Computed values

- Fe2Pt in I41/amd, (001) surface, 16.9 Å film: DFT-r2SCAN work function 4.61 eV
- Al2In2P3Sb in Cm, monoclinic: r2SCAN+SOC volume 24.9 Å³/atom
- Ba-Pd-Sn compound BaPd2Sn2 in P4/nmm, tetragonal: PET-MAD-S 1.6 (machine-learned potential) volume 24.6 Å³/atom
- PdAuCuSn2 in P3m1: MACE-MPA-0 (machine-learned potential) bulk modulus 90 GPa
- 2H-MoSe2 in P63/mmc, Y substituting for Mo, 1 in 8: mBEEF (remark: doubtful: the moment doesn't fit the electron count, so bands are partly filled on this k-mesh) net spin moment of the cell 2.889 μB, largest spin moment on one atom 0.713 μB
- In3Ga3AlSb7 (indium gallium aluminum antimonide) in P1, triclinic, neutral aluminum-on-indium antisite (AlIn) (site 1 of 3), 28-atom simulation cell, with respect to the elemental phases: DFT-PBEsol (remark: doubtful: it includes the strain energy of another functional's geometry) formation energy -0.10 eV
- KZnP in P-6m2, (11-20) surface, 12.1 Å film: DFT-HSE06 theoretical smallest direct gap 1.859 eV
- TlCr5Se8 in C2/m, neutral Se vacancy (site 4 of 4), 28-atom cell, from the pure elements: SCAN+rVV10 (remark: doubtful: it includes the strain energy of another functional's geometry) formation energy 2.63 eV
- wolframite-type gallium orthotantalate: SCAN theoretical widest gap near the Fermi level 4.000 eV, theoretical gap between filled and empty levels 4.000 eV [experimental value: band gap 4.61 eV (powder, diffuse reflectance)]
- RbKZnSi (rubidium potassium zinc silicide) in Amm2, orthorhombic: DFT-HSE06 volume 33.1 Å³/atom
- Sc-Au compound ScAu4 in I4/m, tetragonal: MACE-MPA-0 (machine-learned potential) volume 18.2 Å³/atom
- La-Ti-Ga compound LaTi2Ga4 in I4/mmm, tetragonal: DFT-HSE06 density of states within about 0.2 eV of the Fermi level 0.545 states/eV per atom
- Mo2Ti3Si3C8 in P3m1, trigonal, substitutional gallium on the silicon site (GaSi) (site 1 of 3), with 11.1% gallium: OFR2 density of states within about 0.4 eV of the Fermi level 0.343 states/eV per atom
- Ir-Co-Al compound Ir2CoAl in P3m1, trigonal, (11-20)-oriented surface, 4.1-Å-thick slab: DFT-PBEsol surface energy 2.68 J/m2
- indium tribromide in C2/m, monoclinic, atomically thin sheet, number of layers: 3: PBEsol+D3(BJ) ionization potential 7.24 eV
- Sr-Au-Zn-Sn compound SrAuZn2Sn in I4mm, tetragonal: DFT-r2SCAN density of states within about 0.2 eV of the Fermi level 0.334 states/eV per atom
- Au-Sn compound Au5Sn in R32, rhombohedral, substitutional tungsten on the gold site (WAu) (next to 9 Au and 3 Sn), 1 out of 20: DFT-PBEsol lattice constant a 5.084 Å, lattice constant c 14.33 Å, mean distance from the doped site to its 12 nearest neighbours 2.895 Å, change in volume per atom -0.346 %
- monoclinic distrontium silicate, substitutional barium on the strontium site (BaSr) (8-fold site), 1 out of 8: DFT (LDA) (remark: doubtful: it includes the strain energy of another functional's geometry) substitution energy 0.59 eV
- Ta5Ga2Si (tantalum gallium silicide) in Fmmm, orthorhombic, neutral gallium-on-silicon antisite (GaSi), 32-atom simulation cell, with respect to the elemental phases: DFT-PBEsol (remark: doubtful: it relaxed to a cell whose proportions differ from the given one's by over 8%) formation energy 1.03 eV
- ScMn4P2 in P42/mnm: DFT (LDA) density of states within about 0.4 eV of the Fermi level 0.914 states/eV per atom
- Mn-Pt-Sn compound MnPt9Sn2 in P4/mmm, tetragonal: DFT-r2SCAN lattice constant a 3.984 Å, lattice constant c 12.00 Å
- trimagnesium dinitride in R-3c, rhombohedral: DFT-PBEsol volume 12.0 Å³/atom
- W-Cr compound WCr3 in Fm-3m, cubic, (110)-oriented surface, 4.1-Å-thick slab: DFT-PBEsol theoretical band gap 0.00 eV
- Ni-Au compound NiAu2 in C2/m, monoclinic, (001)-oriented surface, 20.1-Å-thick slab: DFT-PBEsol work function 5.04 eV